1. SrCuZn2Ga (Imm2, no. 44), (100) surface, 8.5 Å film: vdW-DF3-opt1 (remark: doubtful: it includes the strain energy of another functional's geometry) surface formation energy 1.01 J m-2
2. Sc6Pd2Ga3Sn (I4mm, no. 107): HSE06 calculated bandgap energy 0.00 eV
3. RbO8 (P4/mmm, no. 123), neutral Li at an interstitial site, 36-atom cell: HSE06+D3(BJ) D(E) averaged from about 0.4 eV below to about 0.4 eV above E_F 0.329 states/eV per atom
4. Ca3BSbO3 (P6_3/mmc, no. 194), Ge dopant on a B site, 1 in 6: PBEsol+D3(BJ) (remark: doubtful: it includes the strain energy of another functional's geometry) energy of substitution 3.84 eV
5. Ti2RuAl3 (P6_3/mmc, no. 194), neutral Al-site vacancy, 36-atom cell, from the pure elements: LDA (remark: doubtful: it includes the strain energy of another functional's geometry) ΔE_f 2.49 eV
6. CoMg3Zn5 (P-62m, no. 189): PET-OMat-S (machine-learned potential) B_0 63 GPa
7. MgLa2Rh4Si3 (P-4m2): vdW-DF D(E) averaged from about 0.4 eV below to about 0.4 eV above E_F 0.604 states/eV per atom
8. Ta2RuCo5 (Cmmm, no. 65), Ni dopant on a Ru site, 1 in 4: HSE06 D(E) averaged from about 0.4 eV below to about 0.4 eV above E_F 0.328 states/eV per atom
9. Ag3SbSe3 (R-3, no. 148), neutral He at an interstitial site, 28-atom cell: r²SCAN0 calculated largest gap near E_F 1.686 eV, calculated energy of the lowest unoccupied state relative to the highest occupied state 1.686 eV
10. SnI2O6F2 (P2_1, no. 4), neutral F-site vacancy (site 2 of 2), 44-atom cell: r²SCAN+D3(BJ) total spin moment per cell 1 μ_B, highest spin moment of any atom 0.134 μ_B
11. Cu2Sn3 (R-3c, no. 167), (0001) surface, 7.9 Å film: PBEsol surface formation energy 1.04 J m-2
12. BaMgAuZn (R3m, no. 160), (11-20) surface, 7.0 Å film: rev-vdW-DF2 (remark: doubtful: it includes the strain energy of another functional's geometry) surface formation energy 0.70 J m-2
13. Zr4CoPt (P4/mcc, no. 124): MVS D(E) averaged from about 0.4 eV below to about 0.4 eV above E_F 1.080 states/eV per atom
14. Hf4Ir3Cu (I4/mmm, no. 139): MACE-MPA-0 (machine-learned potential) B_0 161 GPa
15. LiBeN (P2_1/c, no. 14), (001) surface, 4.7 Å film: HISS calculated lowest direct band-gap energy E_dir 3.053 eV
16. Ge2Sb4S3Te5 (Cm), neutral S-on-Sb antisite (next to 3 S and 3 Te), 42-atom cell: r²SCAN+rVV10 average outward displacement of the defect's nearest neighbors 0.135 Å, maximum change in position of a host atom 0.446 Å
17. NbMoS2Se2 (Imm2, no. 44): rVV10 D(E) averaged from about 0.4 eV below to about 0.4 eV above E_F 0.404 states/eV per atom
18. Hg (elemental mercury) (P6_3/mmc, no. 194), Cd at a substitutional site (site 1 of 2), 6.25% Cd: r2SCAN lattice constant a 3.387 Å, lattice parameter c 10.79 Å, average of the 12 shortest interatomic distances from the doping site 3.343 Å, ΔV_atom/V_atom -3.341 %
19. Ca3Ga2O6 (I4/mmm, no. 139): PBEsol elastic stiffness c13 67.18 GPa, elastic stiffness c33 235.2 GPa, elastic stiffness c44 55.25 GPa, Poisson's ratio ν_H in the Hill approximation 0.351
20. TiSe2 (titanium(IV) selenide) (P6_3/mmc, no. 194), atomically thin sheet, 1 layer: LDA calculated bandgap energy 0.00 eV; vs expt.: TiSe2 (normal phase, 2 trilayers, P-3m1): band gap = 0.05 eV (few layers, film, 2 layers, 300 K, ARPES lineshape fitting)
21. CrPd9Cu2 (P4/mmm), neutral Pd-on-Cr antisite, 48-atom cell: BEEF-vdW (remark: not the ground state) D(E) averaged from about 0.4 eV below to about 0.4 eV above E_F 1.108 states/eV per atom, spin polarization near the Fermi level 17.75 %, highest spin moment of any atom 2.945 μ_B
22. Ta3W2Mo2P7 (P3m1): HISS D(E) averaged from about 0.4 eV below to about 0.4 eV above E_F 0.268 states/eV per atom
23. Pt3Al2 (P6_3/mmc, no. 194), (10-10) surface, 9.3 Å film: HSE06 calculated bandgap energy 0.00 eV
24. RbSrSb (P4/nmm), (101) surface, 9.3 Å film: TM E_vac − E_VBM 2.77 eV